Computed values

| Crystal | Space group | Case | Theory | Atomic volume [Å^3/atom] | observed |
|---|---|---|---|---|---|
| C3Cl3N3 | C2/c | - | rVV10 | 16.6 | C3Cl3N3 (Pmmn): volume = 21.63 Å³/atom (diffraction) |
| SZn | P6$_3$mc | - | PBEsol | 19.2 | SZn (8-layer polytype, P63mc): volume = 19.71 Å³/atom (diffraction) |
| Mn$_2$Ni$_3$ | R$\bar{3}$m | - | PBEsol | 10.3 | - |
| Al$_6$AsP$_5$ | Cm | -1% [001] uniaxial strain | r2SCAN | 20.7 | - |
| HNaSe | P2$_1$/m | - | PET-MAD-S 1.6 (machine-learned potential) | 19.2 | - |
| Hf$_3$Ru | Pm$\bar{3}$n | - | PBEsol | 18.7 | - |
| O$_5$Tl$_4$W | I4 | - | HSE06 | 18.7 | - |
| C6F8O4 | P-1 | at 4.5 GPa | PBEsol+D3 | 9.5 | - |
| GeHfY | P4/nmm | - | r2SCAN | 22.8 | - |
| C2H8CaN2O4Te2 | P21/c | at 8 GPa | r²SCAN+rVV10 | 10.5 | - |
| NbS$_8$Ta | P422 | - | AM05 | 18.3 | - |
| BaGeLi$_2$S$_4$ | I$\bar{4}$2m | - | HSE06 | 22.5 | - |